Computed values

Calculations on Ti4FeMnO8 (F-43m) with PBE (remark: doubtful: it includes the strain energy of another functional's geometry) yield a formation energy of -2.41 eV per atom.

Calculations on NiAl (R-3m) (+1.6% uniaxial strain along [1-100]) with MACE-MPA-0 (machine-learned potential) yield a cell volume per atom of 12.5 Å^3/atom. Measurements on unstrained NiAl (Pm-3m) find a volume of 11.96 Å³/atom (diffraction).

With PBE, we obtain for In5AlP6 (Pm) (-2% biaxial strain in the (001) plane) a cell volume per atom of 24.7 Å^3/atom.

Calculations on an atomically thin sheet of SnGeSb4Te8 (in-plane uniaxial ε = -0.8%, ⊥ shortest lattice translation) with PBE+D3(BJ) (remark: doubtful) yield an EA of 4.59 eV.

Calculations on La4Ni3O10 (I4/mmm) (+1.6% biaxial strain in the (001) plane, other dimensions held) with PBEsol yield an average nearest-neighbour interatomic distance of 2.081 Å, a shortest La–neighbor distance in the first coordination shell of 2.391 Å and a longest La bond length in the first coordination shell of 2.782 Å.

With PBE, we obtain for Ga2HfCo2 (I4/mmm) a mean density of states in a window of roughly ±0.2 eV centred on EF of 0.520 states/eV per atom.

Calculations on P-AlTi3C with PBEsol yield a cell volume per atom of 14.2 Å^3/atom.

Calculations on Cd3Cu3P4 (P-42m) (at 6 GPa) with PET-OMAD-S (machine-learned potential) yield a cell volume per atom of 17.6 Å^3/atom.

Calculations on AlMgSe2I (P2/m) (+5.4% shear deformation between [001] and [010]) with PBE0@PBE yield a theoretical direct gap Eg,dir of 2.960 eV.

Calculations on eta2-AlCu (C2/m) with LDA yield a cell volume per atom of 13.3 Å^3/atom. Experiment gives it a volume of 14.03 Å³/atom (diffraction).

With optB88-vdW, we obtain for SrSiN2 (P4/nmm) (remark: without LO-TO splitting) a highest Γ-point phonon frequency of 904 1/cm.

With MACE-MPA-0 (machine-learned potential), we obtain for In3GaSb4 (Pmm2) a shear modulus (VRH average) of 19.38 GPa, an isotropic Young's modulus in the Voigt–Reuss–Hill (VRH) scheme of 50.52 GPa, a Poisson's ratio νH in the Hill approximation of 0.304, an estimated Vickers hardness (empirical correlation) of 2.926 GPa, a longitudinal sound speed in the polycrystalline material of 3.556 km/s and an isotropic aggregate VS of 1.888 km/s.

Calculations on GeSi2O6 (C2) (-2.4% biaxial strain in the (001) plane, other dimensions held) with PET-OMAD-S (machine-learned potential) yield an E(ε) − E(0) of 3.931 meV atom⁻¹ and an average in-plane stress (σxx + σyy)/2 (tensile > 0) of -2.094 GPa.

Calculations on HgCdSSe (Pmm2) (under biaxial strain of +3.6% in the (001) plane) with r2SCAN yield a longest S bond length in the first coordination shell of 2.605 Å and a strain perpendicular to the (001) plane of -5.698 %.

Calculations on Si2CGe (I-42d) (under biaxial strain of +1% in the (001) plane) with PBE0@PBE yield a theoretical energy band gap of 1.58 eV.

Calculations on Ru2PbSrO6 (I-42m) with PBEsol yield a mean density of states in a window of roughly ±0.2 eV centred on EF of 0.548 states/eV per atom, a degree of spin polarisation around EF of -23.43 % and a maximum spin magnetic moment on a single atom of 0.817 Bohr magnetons.

With PBEsol, we obtain for Zr3Hf5N8 (Cm) a formation energy of -1.98 eV per atom.

Calculations on Ga3AlO6 (Cm) (+2% uniaxial strain along [001]) with PBEsol yield a unit-cell edge length a of 12.02 Å, a unit cell dimension b of 3.007 Å, a cell parameter along the c axis of 5.890 Å, a theoretical density of 5.357 g/cm3, an average nearest-neighbour interatomic distance of 1.860 Å and a shortest Ga–neighbor distance in the first coordination shell of 1.838 Å.

Calculations on wurtzite InSb with PBE (remark: doubtful) yield a c44 of 15.75 GPa, a Poisson's ratio νH in the Hill approximation of 0.291, an estimated Vickers hardness (empirical correlation) of 2.779 GPa, a longitudinal sound speed in the polycrystalline material of 3.385 km/s, an isotropic aggregate VS of 1.839 km/s and a Debye temperature from elastic wave velocities of 184.8 K. Experimentally, InSb (F-43m) has a Poisson's ratio of 0.298 (isotropic average of measured elastic constants), a longitudinal speed of sound of 3.8 km/s and a transverse speed of sound of 1.91 km/s (293 K). Experimentally, InSb (sphalerite, F-43m) has a Vickers hardness of 220 kgf/mm² (square pyramid, H50). Experimentally, InSb (zincblende, F-43m) has a Debye temperature of 200 K (from elastic constants).

With PBE, we obtain for In2ScGaN4 (Cm) a cell volume per atom of 11.9 Å^3/atom.

With r2SCAN, we obtain for Fe3Y (R-3m) a mean density of states in a window of roughly ±0.4 eV centred on EF of 0.692 states/eV per atom, a degree of spin polarisation around EF of -48.90 % and a maximum spin magnetic moment on a single atom of 2.568 Bohr magnetons. In the lab, it shows an ordered moment of 1.77 μB (polycrystal, for Fe, 2 K, mean over Fe sites).

With HSE06@PBE, we obtain for GeSi3O8 (C2) (-2.4% biaxial strain in the (100) plane) a theoretical energy band gap of 6.75 eV.

With PBE, we obtain for W2MoSi6 (C222) (-0.5% biaxial strain in the (001) plane) an E(ε) − E(0) of 0.892 meV atom⁻¹ and an average in-plane stress (σxx + σyy)/2 (tensile > 0) of -2.134 GPa.

Calculations on CoCuMn2Ge2 (P-6m2) (under uniaxial strain of +1.6% in the [1-100] direction) with PBE yield an average Poisson strain of -0.523 %.